trigonal Nb2WMoCo8 (space group P3m1) by DFT-HSE06 (remark: doubtful: a missing or small moment may come from starting with too little spin, or none) → atomic volume 11.9 A^3/atom
triclinic Au7Al (space group P-1) by DFT-PBEsol → atomic volume 16.8 A^3/atom
Hf2Pt2Co2ZnGa (space group P-4m2), at 6 GPa by MACE-MPA-0 (machine-learned potential) → atomic volume 14.7 A^3/atom
tetragonal oxygen (O) (space group P41212), at p = 4 GPa by SCAN+rVV10 → atomic volume 12.6 A^3/atom
tetragonal ZrNi2In5 (space group I4/mmm) by MACE-MPA-0 (machine-learned potential) → atomic volume 19.3 A^3/atom
trigonal HfZrSnSe6 (space group P3m1) by MACE-MPA-0 (machine-learned potential) (remark: doubtful: it relaxed to a cell whose proportions differ from the given one's by over 8%) → atomic volume 25.6 A^3/atom
AgNiF4 (space group P21/c), spins parallel by PBEsol+U → atomic volume 11.7 A^3/atom
wolframite-type nickel molybdate, -1% isotropic strain within the (001) plane by DFT-HSE06 → atomic volume 10.5 A^3/atom
triclinic YBrClI (space group P-1), [010] axis strained uniaxially by +1% by MACE-MPA-0+D3(BJ) (machine-learned potential) → atomic volume 30.6 A^3/atom
orthorhombic Sc6NiZn5 (space group Immm) by DFT-r2SCAN → atomic volume 18.0 A^3/atom
Cu2InAlSe4 (space group Ama2) by DFT-r2SCAN → atomic volume 23.1 A^3/atom
cubic MoRhCoCu (space group F-43m) by DFT-HSE06 (remark: not the ground state) → atomic volume 13.2 A^3/atom
AgInSe2 (space group Fd-3m) by DFT-r2SCAN → atomic volume 22.5 A^3/atom [expt.: AgInSe2 (I-42d): volume 27.27 Å³/atom (diffraction)]
triclinic C14H30Cl2N4O8 (space group P1), at p = 3 GPa by r²SCAN+D3(BJ) (remark: doubtful: the cell isn't fully relaxed) → atomic volume 7.3 A^3/atom [expt.: C14H30Cl2N4O8 (P1) at ambient pressure: volume 8.63 Å³/atom (293 K, diffraction)]
La5SbBi4 (space group I4/m), -1% uniaxial strain along [001] by DFT-PBEsol → atomic volume 34.6 A^3/atom
tetragonal Fe4STe3 (space group P4mm), +4.5% isotropic strain within the (001) plane by rev-vdW-DF2 → atomic volume 21.1 A^3/atom
monoclinic Ni2CuS6 (space group C2/m) by rVV10 → atomic volume 17.0 A^3/atom
cubic K3TeO4F (space group P-43m) by DFT-PBEsol → atomic volume 20.1 A^3/atom
triclinic C7H7BrN2S (space group P-1), at p = 1 GPa by r²SCAN+D3(BJ) → atomic volume 10.8 A^3/atom [expt.: C7H7BrN2S (P-1) at ambient pressure: volume 11.90 Å³/atom (100 K, diffraction)]
cubic Pb2FeH6 (space group Fm-3m) by DFT-r2SCAN → atomic volume 11.0 A^3/atom
trigonal Zr3Se2Te4 (space group P-3m1) by r²SCAN+D3(BJ) → atomic volume 29.0 A^3/atom
tetragonal AlB4N5 (space group I-4m2), -1% isotropic strain within the (100) plane by DFT-HSE06 → atomic volume 6.5 A^3/atom
rhombohedral tantalum diselenide (TaSe2) (space group R3m), at p = 6 GPa by rVV10 → atomic volume 20.7 A^3/atom [expt.: TaSe2 (P63/mmc) at ambient pressure: volume 21.58 Å³/atom (diffraction)]
tetragonal PbHg4S5 (space group I4/mmm) by DFT-PBEsol → atomic volume 21.4 A^3/atom
tetragonal V4MnIr5 (space group P4/mmm) by TPSS (remark: doubtful) → atomic volume 13.7 A^3/atom
rhombohedral TiMoS3Se (space group R3m) by r²SCAN+rVV10 → atomic volume 19.2 A^3/atom
monoclinic SnV2S6 (space group C2/m), magnetic ordering: ferromagnetic by r²SCAN+D3(BJ) → atomic volume 19.7 A^3/atom
trigonal InAl2NAs2 (space group P3m1) by DFT-r2SCAN → atomic volume 20.0 A^3/atom
tetragonal BaTiP2 (space group P4/nmm) by DFT-PBEsol → atomic volume 24.6 A^3/atom
cubic AgPd2Zn (space group Fm-3m) by HSEsol → atomic volume 14.7 A^3/atom
monoclinic CuGeF4 (space group C2/c), at p = 6 GPa by DFT-PBEsol → atomic volume 11.7 A^3/atom
trigonal KCdCrBr6 (space group P312), +0.5% isotropic strain within the (0001) plane by DFT-PBEsol → atomic volume 32.2 A^3/atom